Computed values

Crystal & Symmetry & Case & experiment & Functional & Remark & Result \\
\hline
tetragonal SnTi2 & I4/mmm, no. 139 & - & - & r²SCAN & - & density of states within about 0.2 eV of the Fermi level 1.082 states/eV per atom; mean Fermi velocity 1.886 10⁵ m/s \\
Ga2Al3As5 & Cm & - & - & r²SCAN & - & volume 22.8 Å³ per atom \\
tetragonal Bi2BrSe4Tm & P4/mmm, no. 123 & - & - & PBEsol & without LO-TO splitting & top optical phonon 175 cm⁻¹ \\
Ag2PS3 & Imm2 & - & - & HSEsol & without LO-TO splitting & top optical phonon 526 cm⁻¹ \\
monoclinic Se2Ti & P21/c, no. 14 & - & Se2Ti (1T, normal (undistorted) phase, P-3m1): band gap = 0.08 eV (single crystal, ARPES) & r2SCANh & doubtful & theoretical band gap 0.55 eV \\
YNiHgGe2 & I-4m2 & - & - & PBEsol & - & density of states within about 0.2 eV of the Fermi level 0.255 states/eV per atom \\
orthorhombic BMgRh3 & Amm2, no. 38 & - & - & r²SCAN & - & density of states within about 0.2 eV of the Fermi level 0.685 states/eV per atom; Drude plasma energy (mean over directions) 5.319 eV; resistivity times mean free path, ρλ (mean over directions) 8.386 10⁻¹⁶ Ω m² \\
dhcp Pd & P63/mmc & - & - & HSE06 & - & density of states within about 0.2 eV of the Fermi level 1.504 states/eV per atom; mean Fermi velocity 3.044 10⁵ m/s \\
tetragonal C4HfTi4 & I4/m, no. 87 & - & - & GFN1-xTB (tight binding) & - & lowest optical phonon at the zone centre (negative if imaginary) 113.5 cm⁻¹ \\
tetragonal AsCdLaO & P4/nmm, no. 129 & lattice parameters set to LaZnAsO values & - & DD-RSH-CAM & - & theoretical band gap 2.03 eV \\
orthorhombic AgLuS3Sr & Cmcm, no. 63 & - & - & r²SCAN & - & hole mass (harmonic mean over directions) 0.616 m_e; highest zone-centre vibration of the computed cell 304.9 cm⁻¹ \\
rhombohedral CaF6Ni & R-3, no. 148 & uniaxially strained by +1.5% along [1-100] & - & LDA & - & theoretical band gap 1.24 eV \\
monoclinic PbS & P21/m, no. 11 & P = 3 GPa & - & r²SCAN & - & longest distance from S to its first shell of neighbours 3.154 Å; change in volume -9.694 % \\
AgCd2AlS4 & I-42m & on the lattice of AgHg2AlS4 & - & WC & - & theoretical band gap 1.35 eV \\
tetragonal BiCaIO2 & I4mm, no. 107 & - & - & PBEsol & - & theoretical band gap 2.03 eV \\
Ta2W2Cu & I4/mmm & - & - & HISS & - & theoretical band gap 0.00 eV \\
δ-Ga2O3 & - & - & Ga2O3 (C2/m): volume = 10.44 Å³/atom (273 K, diffraction) & SevenNet-l3i5 (machine-learned potential) & - & volume 10.4 Å³ per atom \\
trigonal AlAsBi2Ga2 & P3m1, no. 156 & - & - & TM & - & density of states within about 0.2 eV of the Fermi level 0.077 states/eV per atom \\
tetragonal Ga2O6Sr3 & I4/mmm, no. 139 & - & - & PBEsol & - & hole mass (harmonic mean over directions) 1.074 m_e; shear modulus (Hill average) 56.98 GPa; Young's modulus (Hill average) 148.0 GPa; elastic constant C11 179.1 GPa; elastic constant C12 136.5 GPa \\
monoclinic AgGa2IS3 & Cm, no. 8 & - & - & PBEsol & - & hole mass (harmonic mean over directions) 0.933 m_e; shear modulus (Hill average) 18.79 GPa; Young's modulus (Hill average) 48.78 GPa; Poisson's ratio (Hill average) 0.298; longitudinal speed of sound in a polycrystal 3.735 km/s \\
α-CTa2 & - & shear strain of +1.2% between the [11-20] and [1-100] directions & unstrained CTa2 (P-3m1): band gap = 0 eV (a metal, no gap) & HSE06 & - & theoretical band gap 0.00 eV \\
monoclinic C6HfSi4Ti & Cm, no. 8 & - & - & PBEsol & - & mean electron mass 0.35 electron masses \\
monoclinic Na2RbSc3Se6 & Cm, no. 8 & - & - & PBEsol & - & volume 24.4 Å³ per atom \\
orthorhombic P2Sc3Se & Immm, no. 71 & - & - & PBEsol & - & lowest optical phonon at the zone centre (negative if imaginary) 122.1 cm⁻¹ \\